## Co2 Ga2 Ir1 Mn2 Pd1 (Pmmm)
r2SCAN meta-GGA results
density of states within about 0.4 eV of the Fermi energy: 0.524 states/eV per atom
spin polarization ratio near the Fermi energy: -1.11 %
highest spin moment of any atom: 3.611 μB
configurational energy (P$\bar{4}$m2 ordering taken as zero): 53.08 meV per atom

## MnZrF6 (R-3)
mBEEF results
formation energy from the elements: -3.6 eV/atom

## S1 Se1 Ti1, ultrathin sheet, +4% in-plane uniaxial strain perpendicular to the shortest lattice vector
SevenNet-l3i5 (machine-learned potential) results
remark: without LO-TO splitting
highest phonon wavenumber at q = 0 (without LO–TO splitting): 343 cm⁻¹

## TiAl3-type TaPd$_{3}$, +1% biaxial strain in (110), no Poisson relaxation
GGA-PBEsol results
density of states within about 0.2 eV of the Fermi energy: 0.364 states/eV per atom
mean Fermi speed: 5.211 10⁵ m/s
E(ε) − E(0): 4.719 meV per atom
half-trace of the in-plane stress tensor (compression negative): 5.313 GPa

## Ta3CaN (Cmcm)
r2SCAN+SOC results
calculated bandgap energy: 0.0 eV

## Hf4 In1 Pt4 Sb2 Tl1 (I$\bar{4}$)
PET-OMat-S (machine-learned potential) results
elastic tensor component C$_{44}$: 68.06 GPa
ν$_{H}$: 0.296
isotropic aggregate V$_{P}$: 4.019 km/s
speed of sound (shear waves, polycrystal): 2.163 km/s
θ$_{D}$^el: 257.5 K

## Pb9 S21 Sb8 (C2/c), [100]–[010] shear strain: +2.25%
DD-RSH-CAM results
calculated bandgap energy: 2.2 eV
experiment: unstrained Pb9 S21 Sb8 (semseyite, C2/c): band gap = 1.5 eV

## Se2 Te4 Ti3 (P$\bar{6}$m2)
HSE06 hybrid DFT results
remark: doubtful
calculated min. direct gap: 0.708 eV

## Fe1 V1 (Imma)
DFT-LDA results
remark: doubtful
V/N: 11 A^3/atom
experiment: Fe1 V1 (Pm-3m): volume = 12.32 Å³/atom (diffraction)

## ordered Sr$_{2}$CaSn$_{0.5}$Ge$_{0.5}$S$_{4}$ (C2/m)
PET-OMat-S (machine-learned potential) results
bulk elastic modulus: 53 GPa

## Fe1 Ge1 Re1 Rh1 (F$\bar{4}$3m)
PBEsol+SOC results
density of states within about 0.2 eV of the Fermi energy: 1.039 states/eV per atom
highest spin moment of any atom: 1.932 μB
magnitude of the largest atomic orbital magnetic moment: 0.088 μB

## C1 Nb1 Si1 Ti1 (R3m)
GGA-PBEsol results
V/N: 13 A^3/atom